Calculated properties

WC run on Ni4PtZr [F-43m, cubic] finished: density of states within about 0.2 eV of the Fermi energy = 1.069 states/eV per atom
optPBE-vdW run on CrTa3 [P4/mmm, tetragonal] (remark: without LO-TO splitting) finished: highest Γ-point phonon frequency = 247 cm-1
HSE06+BSE run on beta-O2Sb [C2/c, monoclinic] finished: BSE refractive index at 589 nm = 2.295 [measured: O2Sb (cervantite, Pna21): refractive index 2 (at 589 nm)]
DFT-r2SCAN run on K2CuGaF6 [C2/m] finished: formation energy = -2.6 eV/atom
DFT-r2SCAN run on Ba4Br3I2P [Cm, monoclinic] finished: Γ-point frequency of the computational cell's topmost phonon branch = 199.7 cm-1
OFR2 run on N4Nb2TaTi [P4mm, tetragonal] finished: formation energy = -1.4 eV/atom
DFT (LDA) run on NbRh [P4/mmm, tetragonal], +1.6% (100) biaxial strain, out-of-plane dimension fixed finished: calculated band-gap energy = 0.0 eV [measured: unstrained NbRh (L1_0, P4/mmm): band gap 0 eV (a metal, no gap)]
DFT-HSE06 run on Cd2MgS3 [Immm, orthorhombic] finished: calculated band-gap energy = 1.7 eV
DFT-HSE06 run on TaNbGe [Fmmm], +2% uniaxial strain along [001] finished: minimum optical phonon frequency ω_min at the Γ point (imaginary modes negative) = 44.54 cm-1
DFT-HSE06 run on N3W2Zr [R32, rhombohedral], fixed TiW2N3 cell finished: density of states within about 0.4 eV of the Fermi energy = 0.278 states/eV per atom
DFT-PBEsol run on AcAlLi2SSe2Te [P1, triclinic] finished: mean electronic dielectric constant ε∞ = 6.990, long-wavelength index of refraction (isotropic average) = 2.644
DFT-r2SCAN run on Nb2S5 [Fdd2, orthorhombic] (remark: doubtful: this method may have relaxed the cell to another structure than the given one) finished: average volume per atom = 33 Å³ per atom
DFT-PBEsol run on ordered Sr0.5Ca0.5Cl2 [P4/mmm, tetragonal] (remark: doubtful: the cell and its end members may not have kept one structure) finished: ΔE_mix vs. Fm-3m SrCl2 and Fm-3m CaCl2 = 6.742 meV/atom
DFT-r2SCAN run on AlBaSr2 [P4mm, tetragonal] finished: average volume per atom = 46 Å³ per atom
HSE06+D3(BJ) run on rhombohedral As2Te3 finished: calculated minimum vertical band gap = 0.276 eV [measured: As2Te3 (C2/m): band gap 1.0 eV (298 K)]
DFT-HSE06 run on Ruddlesden–Popper O7Sr3Ti2 [I4/mmm, tetragonal] finished: calculated band-gap energy = 3.4 eV [measured: band gap 3.44 eV (powder, 295 K, diffuse reflectance)]
r²SCAN+rVV10+SOC run on Ga4SnSb2Te [I-42m] finished: calculated minimum vertical band gap = 0.257 eV
DFT-PBEsol run on RbY2TlSe4 [P-6m2] finished: θD^el = 221.8 K
LDA (VWN) run on AsCsMg4P2 [P4/mmm, tetragonal] finished: hole effective mass (harmonic mean over directions) = 1.161 m_e
DFT-PBEsol run on Cs2P2Si [Ibam, orthorhombic] finished: formation energy = -0.5 eV/atom
rev-vdW-DF2 run on Al4TeSe2S [Pm] (remark: doubtful: it includes the strain energy of another functional's geometry) finished: formation energy = -0.7 eV/atom
DFT-r2SCAN run on K2TlTaSe4 [I-42m], -3.6% biaxial strain in the (001) plane finished: strain component in the direction normal to (001) = 1.112 %
DFT-PBEsol run on wurtzite ZnO [P63mc], +3% shear strain between [0001] and [11-20] (remark: without LO-TO splitting) finished: highest Γ-point phonon frequency = 532 cm-1 [measured: ZnO (P63mc): highest zone-centre phonon 552 cm⁻¹ (the silent B1 mode, at 10 K, by inelastic neutron scattering, on a single crystal)]
r²SCAN-L run on C2MoN2Ti3 [Cmmm, orthorhombic] finished: average volume per atom = 10 Å³ per atom
HSE06+D3(BJ) run on BrI [Cmcm, orthorhombic] (remark: doubtful: it relaxed to a cell whose proportions differ from the given one's by over 8%) finished: average volume per atom = 36 Å³ per atom
DFT-PBEsol run on AgAu2C6Na3 [C2/m, monoclinic] (remark: doubtful) finished: mean electronic dielectric constant ε∞ = 4.846, long-wavelength index of refraction (isotropic average) = 2.201
DFT (LDA) run on AgSbSr [P-6m2, hexagonal] finished: formation energy = -0.7 eV/atom
DFT-PBEsol run on Li3PSe4 [I-42m, tetragonal] finished: bulk modulus K = 29 GPa
DFT-PBEsol run on Lu3N3O4Si2 [I-4m2, tetragonal] (remark: without LO-TO splitting) finished: highest Γ-point phonon frequency = 971 cm-1
N12 run on CoEuGe3 [I4mm, tetragonal] finished: magnetic moment per atom = 1.3 μB per atom
DFT-PBEsol run on GaI5Rb4 [I4, tetragonal] (remark: without LO-TO splitting) finished: highest Γ-point phonon frequency = 94 cm-1
MACE-MPA-0 (machine-learned potential) run on Ta2Nb3WC6 [P3m1] (remark: without LO-TO splitting) finished: highest Γ-point phonon frequency = 663 cm-1